Calculated properties

ordered AlAs0.8P0.2 [I-4] / HSE06 / V/N: 22.3 A^3/atom
Ti2SnN [P63/mmc], -1% biaxial strain in the (0001) plane / AM05 / density of states within about 0.2 eV of the Fermi energy: 0.745 states/eV per atom
MnPt4Ru5 [P4/mmm], in the unit cell of Fe5Pt4Mn / LDA / density of states within about 0.2 eV of the Fermi energy: 1.230 states/eV per atom
α-GeSe [Pnma], -1.5% biaxial strain in the (001) plane / LDA / calculated minimum direct energy gap: 0.808 eV [lab value: unstrained GeSe (orthorhombic layered, Pnma): smallest direct gap 1.21 eV (300 K, photoreflectance)]
Sn5GaMg4 [P4/mmm] / r²SCAN / unit cell dimension a: 3.333 Å / c: 21.03 Å / mass density: 5.406 g/cm³ / average nearest-neighbor distance ⟨dNN⟩: 3.155 Å
GaSc4SeS2 [P2/m] / HSE06 / V/N: 19.1 A^3/atom
In2Ni4Ir2C [P4/mmm] / MACE-MPA-0 (machine-learned potential) / C44: 73.91 GPa / Poisson's ratio from the Hill-averaged bulk and shear moduli: 0.351 / vL (polycrystal): 4.547 km/s / aggregate shear-wave velocity VS: 2.179 km/s / Debye temperature from elastic constants: 309.8 K
Co2TiSi6 [P-3m1] / LDA (VWN) / calculated band gap: 0.00 eV
CoRuTa [P63/mmc] / r²SCAN / heat of formation: -0.24 eV per atom
AgRh7 [Fm-3m] / PBEsol / heat of formation: 0.16 eV per atom
K5PtCuO2 [P4/mmm] / HSE06 / calculated minimum direct energy gap: 0.849 eV
ZnCuIrMg [Pmmm] / r²SCAN / heat of formation: -0.26 eV per atom
TiS2 [R-3m], at a pressure of 3 GPa / r2SCAN+D3(BJ) / calculated band gap: 0.00 eV [lab value: TiS2 (C6 (CdI2 type), P-3m1) at ambient pressure: optical gap 0.7 eV (298 K, near-stoichiometric, slightly Ti-rich)]
post-aragonite CaCO3 [Pmmn], at 2 GPa / PET-MAD-S 1.6 (machine-learned potential) / V/N: 10.3 A^3/atom [lab value: CaCO3 (R-3c) at ambient pressure: volume 12.26 Å³/atom (diffraction)]
Pb7Se3Te4 [R-3m], R-3m site ordering, fraction of unlike pairs = 43% / PBEsol / electron effective mass m*: 0.12 m₀
RuGeO4 [Cmmm] / WC (remark: doubtful: the average over energy may be far from the value at the Fermi level itself, and can even change the other way) / density of states within about 0.2 eV of the Fermi energy: 0.584 states/eV per atom
ErSeI [Pmmn], +0.5% biaxial strain parallel to (001) / rVV10+SOC (remark: not the ground state) / total magnetic moment per atom: 0.90 μB/atom
Sn3TiS6Se2 [C2], +0.8% biaxial strain parallel to (100) / PBEsol / E_strain: 0.437 meV/atom / mean in-plane normal stress in the tension-positive convention: 0.432 GPa
ordered Sb2S0.5Se2.5 [C2/m] / LDA / density of states within about 0.2 eV of the Fermi energy: 0.120 states/eV per atom
CaZrSeO6 [P312], -1.6% biaxial strain in the (11-20) plane / PBEsol / E_strain: 3.766 meV/atom / mean in-plane normal stress in the tension-positive convention: -2.682 GPa
α-tetrathiafulvalene (C6H4S4), +1% biaxial strain parallel to (001) / r2SCAN+D3(BJ) (remark: doubtful) / electron effective mass m*: 1.39 m₀
C11b Cr2Al [I4/mmm] / PBEsol / V/N: 12.2 A^3/atom
Ge3Pb8C [P3m1] / LDA (remark: doubtful: it includes the strain energy of another functional's geometry) / heat of formation: 0.56 eV per atom
TiO2 [Fd-3m] / r²SCAN / bulk elastic modulus: 99 GPa [lab value: TiO2 (P42/mnm): bulk modulus 213 GPa (Hill average of measured elastic constants)]